Calculated properties

Within rMS-RPBEl, the (100) surface of YCu4As2 in P42/mnm (11.0 Å film) is found to have a WF of 4.42 eV.
Within BEEF-vdW, Pt6Ge3Si (010) in No. 38 (3.5 Å thick layer) (remark: doubtful: the gap is so narrow that the bands may be crossed or inverted) is found to have a computed energy gap of 0.14 eV.
Within PBEsol, neutral Al(Au) (next to 4 Al and 8 Pd) in Pd4Au3Al in No. 139 (32-atom supercell, elemental reference states) is found to have an E_form of -2.13 eV.
Within r2SCAN, Mg8Rh2Au in P-1 is found to have a near-Fermi-level density of states (DOS, window half-width ≈ 0.4 eV) of 0.337 states/eV per atom.
Within r2SCAN, a sheet of Sc2Sb2Se3Te3 (remark: doubtful) is found to have an EA of 4.10 eV.
Cu4Cd2Si2Te5S3 in P1 was studied in PBEsol, where its V/N equals 23.9 Å³ per atom.
ZrP2O6F2 in No. 164 was studied in SevenNet-0+D3(BJ) (machine-learned potential) (remark: without LO-TO splitting), where its highest optical phonon frequency at Γ equals 1086 1/cm.
Li2H8AsPC2O6 in No. 4 was studied in MACE-MPA-0+D3(BJ) (machine-learned potential), where its E_mix (ref. LiH4PCO3 and LiH4AsCO3, both P21/c) equals 0.292 meV per atom.
Cd4HgS4Se (11-20) in No. 160 (8.3 Å thick layer) was studied in N12, where its ionization potential (IP) equals 5.68 eV.
Within HSE06, a neutral Sc-on-Zr antisite in ScZr2Au6 in C2/m (27-atom cell, from the pure elements) (remark: doubtful: it includes the strain energy of another functional's geometry) is found to have an E_form of -0.57 eV.
Within r2SCAN, a neutral Ge vacancy in BeAcGeH in P3m1 (36-atom cell, from the pure elements) is found to have an E_form of 3.70 eV.
Within r2SCAN+SOC, neutral v(Ag) (next to 2 Ag, 6 Hf and 3 Zn) in HfAgZn in No. 189 (simulation box of 27 atoms) is found to have a near-Fermi-level density of states (DOS, window half-width ≈ 0.4 eV) of 0.638 states/eV per atom.
Within rMS-RPBEl, Te in Pm-3m is found to have a near-Fermi-level density of states (DOS, window half-width ≈ 0.4 eV) of 0.587 states/eV per atom.
Neutral v(W) (next to 8 W) in TiTa2W5 in No. 139 (simulation box of 32 atoms) was studied in r2SCAN, where its mean outward relaxation of the nearest neighbours around the defect equals -0.060 Å and its largest displacement magnitude among host-lattice atoms equals 0.060 Å.
Within LDA, As(Se) (site 2 of 3) in Pt5Se6Te4 in No. 2 (sublattice concentration 1/12) is found to have a near-Fermi-level density of states (DOS, window half-width ≈ 0.4 eV) of 0.346 states/eV per atom.
Li6TaNb4VCo6Al6 in P1 was studied in PET-OMat-S (machine-learned potential), where its ΔHf equals -0.17 eV atom⁻¹.
A slab model of the (110) surface of NbWMo (~8 Å slab cut parallel to {10-10} of the hexagonal parent structure, with Al occupying the outermost W sites) was studied in MS-PBEl, where its near-Fermi-level density of states (DOS, window half-width ≈ 0.2 eV) equals 0.825 states/eV per atom.
Within r2SCAN+rVV10, Nb2WSe2Te4 in No. 156 is found to have a near-Fermi-level density of states (DOS, window half-width ≈ 0.4 eV) of 0.585 states/eV per atom.
Within r2SCAN, neutral v(Ca) (next to 3 In, 3 Ir and 7 Sn) in Ca2Ir2InSn3 in No. 8 (simulation box of 32 atoms) is found to have a near-Fermi-level density of states (DOS, window half-width ≈ 0.4 eV) of 0.414 states/eV per atom.
Within HSE06, Tl(Hg) in AgHg2GaTe4 in No. 121 (sublattice concentration 1/8) (remark: doubtful: a missing or small moment may come from starting with too little spin, or none) is found to have a computed ε(lowest unoccupied) − ε(highest occupied) of 0.000 eV.
Within SG4, Ag4ZnIn2 in C2/m is found to have a V/N of 18.6 Å³ per atom.
Within vdW-DF3-opt2, Zr3CP (100) in No. 63 (3.4 Å thick layer) (remark: doubtful: it includes the strain energy of another functional's geometry) is found to have a γ_surf of 2.27 J/m2.
A neutral Ti vacancy in SrMg2Ti2O7 in Imm2 (24-atom cell, from the pure elements) was studied in PBEsol, where its E_form equals 15.06 eV.
Within PBEsol, MoPt3Ni3 (0001) in No. 176 (8.6 Å thick layer) is found to have a near-Fermi-level density of states (DOS, window half-width ≈ 0.2 eV) of 1.067 states/eV per atom.
Co2FeSi in Fm-3m was studied in optB86b-vdW, where its near-Fermi-level density of states (DOS, window half-width ≈ 0.4 eV) equals 1.181 states/eV per atom, its spin polarization near the Fermi level equals -67.81 % and its highest spin magnetic moment among all atomic sites equals 2.692 μB. Experiment gives it an ordered moment of 2.6 μB (L2_1 full Heusler, for Fe, 300 K, XMCD at L2).
Within evGW0@r2SCAN, SnSiN2 in No. 46 is found to have a computed energy gap of 1.28 eV.
Mg2Cd3S3Se2 (11-20) in No. 160 (8.3 Å thick layer) was studied in PET-MAD-S 1.6+D3(BJ) (machine-learned potential), where its γ_surf equals 0.58 J/m2.
Neutral v(Mo) in Nb2MoRu in No. 123 (simulation box of 32 atoms) was studied in HSE06, where its near-Fermi-level density of states (DOS, window half-width ≈ 0.4 eV) equals 0.352 states/eV per atom.
A neutral La vacancy in LaPtCu4 in F-43m (24-atom cell, from the pure elements) was studied in HSE06 (remark: doubtful: it includes the strain energy of another functional's geometry), where its E_form equals 3.60 eV.
HgSe in No. 31 was studied in PBEsol, where its lattice parameter along the a axis equals 11.83 Å, its b equals 4.128 Å, its unit-cell parameter c equals 6.556 Å, its calculated density equals 8.699 g/cm^3, its average nearest-neighbor distance equals 2.588 Å and its minimum nearest-neighbour distance equals 2.576 Å. When HgSe (tiemannite, F-43m) is measured, the density is 8.3 g/cm³.
Within TASK, a neutral B vacancy in YbBO3 in R-3c (40-atom cell) (remark: 4f levels left out; 4f moments left out) is found to have a M_tot per cell of 3 μB and a highest spin magnetic moment among all atomic sites of 0.791 μB.
Within LDA, KTlLiRhF6 in No. 216 is found to have a ΔHf of -2.35 eV atom⁻¹.